DFT results

## WRuIrCu (space group Pmmm)
RPA@r2SCAN results
E$_f$: 0.08 eV atom⁻¹

## orthorhombic beryllium silicon nitride (space group Pna2$_1$), 2.5 GPa
DFT (r2SCAN) results
lowest optical phonon frequency at Γ (imaginary shown as negative): 304.2 1/cm
⟨ε$_∞$⟩: 4.264
static refractive index n(0) averaged over directions: 2.065

## CaZrGeO$_5$ (space group C2/c), (001)-plane biaxial strain: +0.8%
DFT-PBEsol results
strain energy: 1.039 meV per atom
average in-plane stress (tensile positive): 1.548 GPa

## TaPd2 (space group Immm), -2.25% uniaxial strain along [001], other dimensions held
OFR2 results
near-Fermi-level density of states (DOS, window half-width ≈ 0.2 eV): 0.571 states/eV per atom
⟨v$_F$⟩: 5.324 10⁵ m/s
strain energy: 9.995 meV per atom
uniaxial stress (+ tensile, − compressive): -9.515 GPa

## MgTiRhIn (space group F-43m)
DFT-PBEsol results
electron band mass: 1.21 m₀

## Mg$_2$NbPd$_3$ (space group P4/mmm)
DFT-PBEsol results
compression modulus: 133 GPa

## AlSiCN (space group P3m1), +1.5% biaxial strain in the (11-20) plane
vdW-DF3-opt1 results
average volume per atom: 10.7 Å3/atom

## Zn$_5$CdTe$_6$ (space group P31m)
hybrid DFT (HSE06) results
calculated direct band gap: 2.075 eV

## Ca3Sc4O9 (space group R3), on the lattice of Sr3Sc4O9
RS-DDH results
calculated direct band gap: 6.272 eV

## RuPtAgAl3 (space group Amm2)
PET-MAD-S 1.6 (machine-learned potential) results
remark: without LO-TO splitting
maximum zone-center phonon frequency (no LO-TO splitting): 386 1/cm

## Co3Pt3Ni2 (space group Fmmm)
PET-OMat-S (machine-learned potential) results
compression modulus: 191 GPa

## Ta$_3$Nb$_3$As$_3$Sb$_2$P (space group C2), (001)-plane biaxial strain: -1.5%
DFT (r2SCAN) results
lowest optical phonon frequency at Γ (imaginary shown as negative): 85.27 1/cm

## Y2AlC (space group R-3m)
hybrid DFT (HSE06) results
E$_f$: -0.36 eV atom⁻¹

## YBiO$_4$ (space group P2/c)
DD-r2SCANH+SOC results
calculated electronic band gap: 2.64 eV

## B1 strontium sulfide
DFT (r2SCAN) results
lattice parameter a: 6.047 Å
crystallographic density D$_x$: 3.596 g/cm³
mean nearest-neighbour (NN) spacing: 3.023 Å
average distance between S and its 6 nearest neighbours: 3.023 Å
experiment: a = 6.02 Å, density 3.7 g/cm³ (NaCl type)

## HgCdC4N4S4 (space group I-4)
SCAN0 results
calculated electronic band gap: 4.45 eV
experiment: band gap 3.27 eV

## TiPtHg (space group P4/nmm)
DFT (LDA) results
average volume per atom: 16.5 Å3/atom

## tetragonal CsN3 (space group I4/mcm)
vdW-DF-cx results
average volume per atom: 21.2 Å3/atom

## magnesium hexafluorogermanate (space group Fm$\bar{3}$m)
SCAN results
calculated direct band gap: 6.664 eV

## RbLiHgTe (space group F$\bar{4}$3m)
rMS-RPBEl results
calculated direct band gap: 1.728 eV

## B$_2$NP (space group P3m1)
DFT (LDA) results
calculated electronic band gap: 0.00 eV

## Ca$_2$RhPdZn (space group Cm)
DFT-PBEsol results
near-Fermi-level density of states (DOS, window half-width ≈ 0.4 eV): 0.398 states/eV per atom

## SrCuZn$_2$Ga (space group Imm2)
hybrid DFT (HSE06) results
calculated electronic band gap: 0.00 eV

## Ti2Os (space group P-3m1)
DFT (LDA) results
net magnetic moment μ: 0.00 Bohr magnetons per atom